Calculated properties

- SrLaCuN2 [Pnma]: r²SCAN formation energy -1.0 eV/atom
- 2H-YCuO<sub>2</sub> [P6<sub>3</sub>/mmc]: r²SCAN volume 15 Å³/atom
- AuCAs [P-1]: r2SCAN+rVV10 volume 16 Å³/atom
- LiFeO2 [Pna21]: r2SCAN+U largest atomic moment 3.71 μB, magnetisation 0.00 T, lead of parallel spins over the best other order -252 meV per magnetic atom; vs measured: LiFeO2 (tetragonal, I41/amd): ordered moment = 4.5 μB (for Fe, 77 K)
- TlGaAs<sub>2</sub> [I-42d]: r2SCAN+rVV10 net magnetic moment 0.0 μB/atom
- SrMo<sub>8</sub>O<sub>12</sub> [P4/mnc], double counting: following, bands: r2scan, kelvin: 600: r2SCAN+DMFT at 600 K, paramagnetic paramagnet's gap by DMFT 0.0 eV, mass enhancement by DMFT 1.16, electronic heat capacity coefficient γ by DMFT, per formula unit 21.5 mJ/(mol K²), paramagnet's largest lasting local moment along one axis by DMFT 0.16 μB, largest instantaneous local moment along one axis by DMFT 1.68 μB
- Ta2VO7 [Pnna]: r2SCAN+U+rVV10 calculated band gap 0.9 eV
- Zr<sub>2</sub>GeN<sub>4</sub> [Fddd]: the learned potential PET-MAD, at its own relaxed structure and not DFT's volume in a learned potential, at its own relaxed structure 12.42 Å³ per atom, formation energy in a learned potential, at its own relaxed structures -1.175 eV per atom, energy above rivals in a learned potential, at its own relaxed structures 93 meV per atom
- CuHfF2 [P4/mmm]: r²SCAN net magnetic moment 0.0 μB/atom
- PbZrO3 [R3c]: r²SCAN volume 15 Å³/atom; vs measured: PbZrO3 (Pbam): volume = 14.25 Å³/atom (300 K, diffraction)
- K8Ag2MoS8 [Cc], (100) surface: r²SCAN surface energy 0.2 J/m2
- CaSiO<sub>3</sub> [R-3]: r²SCAN density 3.67 g/cm³, energy above competing phases 260 meV/atom, cohesive energy 6.07 eV/atom; vs measured: CaSiO3 (wollastonite 1A, P-1): density = 2.9 g/cm³ (X-ray density)
- Zr<sub>2</sub>Au<sub>3</sub> [Cmcm], spin-unpolarized: r²SCAN volume 19 Å³/atom
- Ga<sub>2</sub>ZrO<sub>3</sub> [P2<sub>1</sub>/m]: the learned potential PET-MAD, at its own relaxed structure and not DFT's volume in a learned potential, at its own relaxed structure 14.91 Å³ per atom, formation energy in a learned potential, at its own relaxed structures -2.192 eV per atom, energy above rivals in a learned potential, at its own relaxed structures 267 meV per atom
- YMoAlC [C2/m]: r²SCAN net magnetic moment 0.0 μB/atom
- tetragonal Mo<sub>5</sub>Si<sub>3</sub>, (100) facet: r²SCAN work function 4.1 eV
- ordered Sc<sub>0.4</sub>Ga<sub>0.6</sub>N [P3m1], spin-unpolarized: r²SCAN density 5.36 g/cm³, cohesive energy 5.25 eV/atom, states at Fermi level 0.117 per eV per atom
- CuHg<sub>3</sub>AlO<sub>5</sub> [P2<sub>1</sub>]: r2SCAN+rVV10 calculated least direct gap 1.12 eV
- FePb<sub>2</sub>Sb [P4/nmm]: r2SCAN+rVV10 formation energy 0.1 eV/atom
- Mo<sub>2</sub>SiO<sub>6</sub> [P2<sub>1</sub>]: r²SCAN formation energy -2.4 eV/atom
- ZnIn2SnSb4 [Pc]: r2SCAN+rVV10 formation energy -0.1 eV/atom
- La2NiInO6 [P21/c]: r2SCAN+U density 7.01 g/cm³, energy above competing phases 34 meV/atom
- CdGa<sub>2</sub>SnP<sub>4</sub> [I-4]: r²SCAN volume 23 Å³/atom
- RbScO<sub>2</sub> [R-3m]: r2SCAN+rVV10 formation energy -3.0 eV/atom
- Y<sub>9</sub>C [Cmcm]: r²SCAN largest atomic moment 0.47 μB, magnetisation 0.09 T, size of the spin polarisation at Fermi level 6 %, lead of parallel spins over the best other order -12 meV per magnetic atom
- Zn<sub>2</sub>Sc<sub>2</sub>S<sub>5</sub> [P2<sub>1</sub>/c]: r2SCAN+rVV10 calculated least direct gap 1.54 eV
- ZnWN<sub>2</sub> [P6<sub>3</sub>mc]: r²SCAN formation energy -0.4 eV/atom
- LaMnNi<sub>2</sub> [Cmcm]: r²SCAN net magnetic moment 0.0 μB/atom
- MgZnScAlS<sub>5</sub> [P3m1]: HSE06, on optB86b-vdW's cells change in the HSE06 band gap for 1% of stretch in the plane 159 meV
- Li2Ti3Sb2Te2 [P-3m1], double counting: fixed, bands: pbesol, kelvin: 600: PBEsol+DMFT at 600 K with a fixed double counting magnetic ions' share of the states at the poorer edge of the gap by DMFT, taken as 0 if there is no gap or a wide band sets it 0.00 %
- Ni<sub>2</sub>IrO<sub>5</sub> [P-1]: r2SCAN+U formation energy -1.0 eV/atom
- CaTiN2 [P4/nmm]: r²SCAN density 3.58 g/cm³, cohesive energy 5.73 eV/atom